Crystal, Symmetry, lab value, Method, Result
paraelectric SbSI, Pnma, volume = 29.49 Å³/atom (diffraction), DFT (r2SCAN), cell volume per atom 31.9 Å³/atom
orthorhombic perovskite terbium scandate, -, "a = 5.73, b = 7.916, c = 5.464 Å (orthorhombic perovskite, Pnma setting, powder X-ray diffraction, on the paper's own axes)", optB88-vdW, lattice parameter a 5.749 Å; length of lattice vector b 7.926 Å; unit-cell edge length c 5.450 Å